Calculated properties

r2SCAN run on SnSiGe2O8 in P-1 finished: lattice parameter a = 4.462 Å, b-axis length = 5.293 Å, c lattice constant = 5.294 Å, density ρ = 6.061 g/cm3, mean nearest-neighbor separation = 1.841 Å
r2SCAN run on In3GaTe2Se2 in C2, -0.8% uniaxial strain along [001] finished: lattice parameter a = 10.84 Å, b-axis length = 8.589 Å, c lattice constant = 6.677 Å, density ρ = 5.616 g/cm3, mean nearest-neighbor separation = 2.709 Å, shortest center-to-vertex distance in the In coordination polyhedron = 2.614 Å
PBEsol run on Zn2SSe in P-4m2, -1.6% biaxial strain in the (001) plane finished: lattice parameter a = 3.826 Å, c lattice constant = 5.602 Å, density ρ = 4.897 g/cm3, mean nearest-neighbor separation = 2.349 Å, shortest center-to-vertex distance in the Se coordination polyhedron = 2.416 Å, longest center-to-vertex distance in the Se coordination polyhedron = 2.416 Å
PBEsol run on trigonal NiPt in No. 164 finished: lattice parameter a = 2.669 Å, c lattice constant = 8.488 Å, density ρ = 16.09 g/cm3, mean nearest-neighbor separation = 2.510 Å
PBE run on orthorhombic Cl₂SSr₂ in No. 72 finished: lattice parameter a = 7.730 Å, b-axis length = 10.88 Å, c lattice constant = 8.068 Å, density ρ = 2.722 g/cm3, mean nearest-neighbor separation = 2.884 Å
PBE run on orthorhombic Al₃La₂O₉Y in No. 65, under biaxial strain of +0.8% in the (001) plane finished: lattice parameter a = 5.398 Å, b-axis length = 16.18 Å, c lattice constant = 3.762 Å, density ρ = 5.981 g/cm3, mean nearest-neighbor separation = 2.047 Å, shortest center-to-vertex distance in the Al coordination polyhedron = 1.881 Å
r2SCAN run on orthorhombic MoN₄Nb₃ in No. 25 finished: lattice parameter a = 2.939 Å, b-axis length = 5.716 Å, c lattice constant = 5.076 Å, density ρ = 8.386 g/cm3, mean nearest-neighbor separation = 2.208 Å, shortest center-to-vertex distance in the N coordination polyhedron = 2.201 Å
PBEsol run on monoclinic AgH₄Na₃O₄ in No. 8, -0.75% strain applied along the [010] axis finished: lattice parameter a = 10.89 Å, b-axis length = 6.891 Å, c lattice constant = 3.390 Å, density ρ = 3.293 g/cm3, mean nearest-neighbor separation = 1.427 Å, shortest center-to-vertex distance in the Ag coordination polyhedron = 2.399 Å
PBE run on trigonal BGa₂In₃N₆ in No. 156, at 7.5 GPa finished: lattice parameter a = 3.257 Å, c lattice constant = 16.15 Å, density ρ = 6.476 g/cm3, mean nearest-neighbor separation = 1.903 Å, shortest center-to-vertex distance in the B coordination polyhedron = 1.477 Å, longest center-to-vertex distance in the B coordination polyhedron = 1.477 Å
PBE run on rhombohedral GaInO₃ in No. 155, under biaxial strain of -2.25% in the (0001) plane finished: lattice parameter a = 5.224 Å, c lattice constant = 14.41 Å, density ρ = 6.801 g/cm3, mean nearest-neighbor separation = 2.038 Å, shortest center-to-vertex distance in the O coordination polyhedron = 1.984 Å, longest center-to-vertex distance in the O coordination polyhedron = 2.093 Å
PBEsol run on ScInGa2O6 in R3 finished: lattice parameter a = 5.221 Å, c lattice constant = 13.79 Å, density ρ = 6.051 g/cm3, mean nearest-neighbor separation = 1.970 Å, shortest center-to-vertex distance in the In coordination polyhedron = 2.113 Å, longest center-to-vertex distance in the In coordination polyhedron = 2.249 Å
rev-vdW-DF2 run on orthorhombic copper gallium oxide (CuGaO₂) in No. 36, -0.8% strain applied along the [001] axis finished: lattice parameter a = 3.204 Å, b-axis length = 5.879 Å, c lattice constant = 9.917 Å, density ρ = 5.877 g/cm3, mean nearest-neighbor separation = 1.887 Å, shortest center-to-vertex distance in the Ga coordination polyhedron = 1.837 Å; vs expt.: unstrained CuGaO2 (R-3m): density = 6.034 g/cm³ (X-ray)
PBEsol run on rhombohedral Li₂NbO₆Ta in No. 148 finished: lattice parameter a = 5.164 Å, c lattice constant = 13.72 Å, density ρ = 6.034 g/cm3, mean nearest-neighbor separation = 1.982 Å
PBEsol run on tetragonal Ag₂IInN₂ in No. 119, under biaxial strain of +1% in the (001) plane finished: lattice parameter a = 4.300 Å, c lattice constant = 11.30 Å, density ρ = 7.718 g/cm3, mean nearest-neighbor separation = 2.351 Å, shortest center-to-vertex distance in the I coordination polyhedron = 3.040 Å, longest center-to-vertex distance in the I coordination polyhedron = 3.040 Å
PBEsol run on tetragonal C₂VZr in No. 123, under biaxial strain of +1.5% in the (001) plane finished: lattice parameter a = 3.191 Å, c lattice constant = 4.350 Å, density ρ = 6.231 g/cm3, mean nearest-neighbor separation = 2.175 Å, shortest center-to-vertex distance in the V coordination polyhedron = 2.175 Å, longest center-to-vertex distance in the V coordination polyhedron = 2.256 Å
PBEsol run on rhombohedral InN₅Sc₂Y₂ in No. 160 finished: lattice parameter a = 3.314 Å, c lattice constant = 40.02 Å, density ρ = 5.921 g/cm3, mean nearest-neighbor separation = 2.314 Å, shortest center-to-vertex distance in the N coordination polyhedron = 2.253 Å, longest center-to-vertex distance in the N coordination polyhedron = 2.399 Å
PBEsol run on anatase-type SnO2 in I41/amd, +2.4% biaxial strain in the (001) plane finished: lattice parameter a = 4.111 Å, c lattice constant = 10.01 Å, density ρ = 5.917 g/cm3, mean nearest-neighbor separation = 2.059 Å, shortest center-to-vertex distance in the O coordination polyhedron = 2.059 Å, longest center-to-vertex distance in the O coordination polyhedron = 2.103 Å; vs expt.: unstrained SnO2 (cassiterite, P42/mnm): density = 6.99 g/cm³ (pure material)
PBEsol run on rhombohedral CoRuSi₄ in No. 166 finished: lattice parameter a = 3.737 Å, c lattice constant = 20.23 Å, density ρ = 5.547 g/cm3, mean nearest-neighbor separation = 2.301 Å
r2SCAN run on tetragonal NbO₆Sr₂Ti in No. 123, at 9 GPa finished: lattice parameter a = 3.922 Å, c lattice constant = 7.830 Å, density ρ = 5.681 g/cm3, mean nearest-neighbor separation = 2.100 Å, mean bond length between the Ti site and its 6 nearest neighbours = 1.954 Å
PBEsol run on hexagonal Mn₂SSe in No. 187 finished: lattice parameter a = 3.514 Å, c lattice constant = 5.944 Å, density ρ = 5.771 g/cm3, mean nearest-neighbor separation = 2.487 Å, shortest center-to-vertex distance in the Se coordination polyhedron = 2.574 Å, longest center-to-vertex distance in the Se coordination polyhedron = 2.574 Å
PBE run on monoclinic Co₄HfSi₄Zr in No. 12, under biaxial strain of +0.75% in the (100) plane finished: lattice parameter a = 10.29 Å, b-axis length = 3.764 Å, c lattice constant = 7.525 Å, density ρ = 7.562 g/cm3, mean nearest-neighbor separation = 2.374 Å, shortest center-to-vertex distance in the Zr coordination polyhedron = 2.906 Å
PBE+U run on orthorhombic Gd₅In₄Pd₂ in No. 55 finished: lattice parameter a = 8.121 Å, b-axis length = 18.51 Å, c lattice constant = 3.725 Å
PBE run on Hf2Zr2C3N in R-3m, -0.8% biaxial strain in the (10-10) plane finished: lattice parameter a = 3.297 Å, c lattice constant = 31.92 Å, density ρ = 9.831 g/cm3, mean nearest-neighbor separation = 2.296 Å, shortest center-to-vertex distance in the Hf coordination polyhedron = 2.301 Å, longest center-to-vertex distance in the Hf coordination polyhedron = 2.350 Å
PBEsol run on tetragonal strontium hafnate in No. 140 finished: lattice parameter a = 5.708 Å, c lattice constant = 8.250 Å, density ρ = 7.763 g/cm3, mean nearest-neighbor separation = 2.170 Å, minimum pair distance r_min around Hf sites = 2.063 Å; vs expt.: SrHfO3 (perovskite): density = 7.74 g/cm³ (from unit-cell volume)
PBE run on CaMgSi in Pnma, +2.4% uniaxial strain along [001] finished: lattice parameter a = 7.446 Å, b-axis length = 4.408 Å, c lattice constant = 8.494 Å, density ρ = 2.203 g/cm3, mean nearest-neighbor separation = 2.879 Å, shortest center-to-vertex distance in the Si coordination polyhedron = 2.756 Å; vs expt.: CaMgSi (Pnma): a = 7.441, b = 4.41, c = 8.292 Å (100 K, diffraction, on the paper's own axes)
PBEsol run on dhcp aluminum finished: lattice parameter a = 2.840 Å, c lattice constant = 9.333 Å, density ρ = 2.749 g/cm3, mean nearest-neighbor separation = 2.840 Å; vs expt.: Al (phase not stated): density = 2.7 g/cm³ (4.2 K, 99.7% purity)
PBE run on monoclinic Al₃GaIn₂N₆ in No. 8, under biaxial strain of -1.2% in the (001) plane finished: lattice parameter a = 12.00 Å, b-axis length = 3.233 Å, c lattice constant = 7.839 Å, density ρ = 5.236 g/cm3, mean nearest-neighbor separation = 1.945 Å, shortest center-to-vertex distance in the Ga coordination polyhedron = 1.956 Å
PBEsol run on Be12Ta in I4/mmm finished: lattice parameter a = 7.308 Å, c lattice constant = 4.199 Å, density ρ = 4.281 g/cm3, mean nearest-neighbor separation = 2.163 Å, shortest center-to-vertex distance in the Ta coordination polyhedron = 2.572 Å, longest center-to-vertex distance in the Ta coordination polyhedron = 2.789 Å; vs expt.: a = 7.322, c = 4.247 Å (ThMn12 type, X-ray diffraction), density = 4.1 g/cm³
PBEsol run on orthorhombic AsGaInN in No. 25 finished: lattice parameter a = 3.540 Å, b-axis length = 3.853 Å, c lattice constant = 5.455 Å, density ρ = 6.103 g/cm3, mean nearest-neighbor separation = 2.176 Å, shortest center-to-vertex distance in the N coordination polyhedron = 2.036 Å
PBEsol run on tetragonal O₆Pb₂SnZr in No. 99 finished: lattice parameter a = 4.121 Å, c lattice constant = 8.294 Å, density ρ = 8.493 g/cm3, mean nearest-neighbor separation = 2.141 Å, shortest center-to-vertex distance in the Pb coordination polyhedron = 2.542 Å, longest center-to-vertex distance in the Pb coordination polyhedron = 2.580 Å
r2SCAN run on trigonal N₂TaW in No. 156, +1% strain applied along the [0001] axis finished: lattice parameter a = 3.038 Å, c lattice constant = 6.234 Å, density ρ = 13.09 g/cm3, mean nearest-neighbor separation = 1.976 Å, shortest center-to-vertex distance in the Ta coordination polyhedron = 1.985 Å, longest center-to-vertex distance in the Ta coordination polyhedron = 2.080 Å
PBE run on monoclinic Al₂InN₆Sc₂Y in No. 5, +0.8% strain applied along the [010] axis finished: lattice parameter a = 5.524 Å, b-axis length = 9.600 Å, c lattice constant = 5.521 Å, density ρ = 5.235 g/cm3, mean nearest-neighbor separation = 2.145 Å, shortest center-to-vertex distance in the In coordination polyhedron = 2.250 Å